PbSeO3, sheet, +1.5% biaxial strain in its plane
functional: PBE0@PBE
calculated band gap: 5.60 eV

SiSn (Pmma), -2.4% biaxial strain in the (100) plane
functional: vdW-DF-C09
calculated band gap: 0.00 eV

RbO (Immm)
functional: r²SCAN
calculated band gap: 2.28 eV

ordered K₀.₅Li₀.₅HO (Pm), -3% biaxial strain in the (100) plane, other dimensions held
functional: PBE+D3
calculated band gap: 3.11 eV

Li3AlAs2Mo2O14 (P-1), +2.4% uniaxial strain along [001]
functional: BLYP
calculated band gap: 2.83 eV

Au₂ZnGeS₄ (I4̄2m)
functional: BLYP
calculated band gap: 0.00 eV

cubic CaTiO₃, at 12 GPa
functional: r²SCAN
calculated band gap: 2.45 eV
experiment: CaTiO3 (Pnma) at ambient pressure: band gap 3.51 eV (powder, 295 K, UV-vis)

orthorhombic CaCl₂ (Pnnm), -2.4% biaxial strain in the (010) plane
functional: DFT-LDA
calculated band gap: 5.12 eV
experiment: unstrained CaCl2 (Pnnm): band gap 10.5 eV (single crystal, XPS and quantum yield)

TiWN (P31m), -1.2% biaxial strain in the (0001) plane
functional: GGA-PBE
calculated band gap: 0.00 eV

Pb₂SnI₆ (P3̄m1), +1.5% biaxial strain in the (0001) plane
functional: rVV10
calculated band gap: 1.76 eV

ordered ReW₀.₅Mo₀.₅Te₄ (Pm), at 6 GPa
functional: PBE+D3(BJ)
calculated band gap: 0.00 eV

SiC (P3m1)
functional: HSE
calculated band gap: 2.66 eV
experiment: SiC (4H, P63mc): band gap 3.3 eV (approximate)

wurtzite GaN (P63mc)
functional: GW (G0W0 from PBE)
calculated band gap: 2.91 eV
experiment: band gap 3.5 eV (wurtzite, 300 K)

In3Sn2 (Fmmm), +2.4% biaxial strain in the (001) plane
functional: PBE+D3(BJ)
calculated band gap: 0.00 eV

spinel MgGa2O4 (Fd-3m), +4.5% biaxial strain in the (001) plane
functional: PBE0@PBE
calculated band gap: 5.59 eV

ordered ZnS₀.₂₅Se₀.₅Te₀.₂₅ (P3m1), +2.4% biaxial strain in the (0001) plane
functional: GW (G0W0 from PBE)
calculated band gap: 1.24 eV